When unstrained H12CuSnN2O6 (P-1) is measured, the volume is 7.88 Å³/atom (diffraction). H12CuSnN2O6 (P-1) (+1.5% biaxial strain in the (100) plane) was studied in r2SCAN+D3(BJ), where its volume equals 8 Å³ per atom.
Ga2AlAsSb2 (Imm2) was studied in PET-MAD-S 1.6 (machine-learned potential), where its volume equals 27 Å³ per atom.